{"compound": "MgO₃Si", "space_group": "C2/m", "method": "SCAN", "remark": "doubtful: it includes the strain energy of another functional's geometry", "ΔH_f [eV per atom]": -2.9, "experimental value": "MgO3Si (enstatite, Pbca): formation enthalpy -1549 kJ/mol (298 K)"}
{"compound": "MgGeP2", "space_group": "I-42d", "method": "PBEsol", "ΔH_f [eV per atom]": -0.3}
{"compound": "FeNi₆", "space_group": "C2/m", "method": "PBE", "ΔH_f [eV per atom]": 0.0}
{"compound": "CaCrO₄", "space_group": "I4₁/amd", "method": "r2SCAN", "ΔH_f [eV per atom]": -2.5, "experimental value": "formation enthalpy -1379 kJ/mol (tetragonal)"}
{"compound": "HgCdSTe", "space_group": "R3m", "method": "PBE+D4", "remark": "doubtful: it includes the strain energy of another functional's geometry", "ΔH_f [eV per atom]": -0.3}
{"compound": "defect chalcopyrite CdGa2Se4", "space_group": "I-4", "method": "PBE", "ΔH_f [eV per atom]": -0.6}
{"compound": "Al2Ga6PAs7", "space_group": "Cm", "method": "PBE", "ΔH_f [eV per atom]": -0.4}
{"compound": "HfSe₄Sn", "space_group": "C2/m", "system": "isolated sheet, 1-layer", "method": "PET-OMAD-S (machine-learned potential)", "remark": "doubtful: it includes the strain energy of another functional's geometry", "ΔH_f [eV per atom]": -0.8}
{"compound": "Heusler Ni2MnSn", "space_group": "Fm-3m", "method": "PBEsol", "ΔH_f [eV per atom]": -0.2, "experimental value": "formation enthalpy -118.8 kJ/mol (298 K, direct reaction calorimetry)"}
{"compound": "WC-type NNb", "space_group": "P6̄m2", "method": "PBE", "ΔH_f [eV per atom]": -1.2, "experimental value": "NNb (phase not stated): formation enthalpy -56.2 kcal/mol (298 K)"}
{"compound": "ordered In₀.₅Al₁.₅O₃", "space_group": "R3", "method": "PBEsol", "ΔH_f [eV per atom]": -2.7}
{"compound": "Sr4HfZr3O12", "space_group": "P4/m", "method": "SevenNet-0 (machine-learned potential)", "ΔH_f [eV per atom]": -3.3}
{"compound": "ordered NbBr₂.₅Cl₁.₅", "space_group": "Cm", "method": "PET-OMat-S+D3(BJ) (machine-learned potential)", "ΔH_f [eV per atom]": -1.3}
{"compound": "C₃Hf₃N₃Ti₂Zr", "space_group": "P31m", "method": "rVV10", "remark": "doubtful: it includes the strain energy of another functional's geometry", "ΔH_f [eV per atom]": -1.1}
{"compound": "CdHgPb₆Se₂Te₆", "space_group": "Imm2", "method": "PBE", "ΔH_f [eV per atom]": -0.4}
{"compound": "Ru3Pt", "space_group": "Imm2", "method": "SevenNet-0 (machine-learned potential)", "ΔH_f [eV per atom]": 0.0}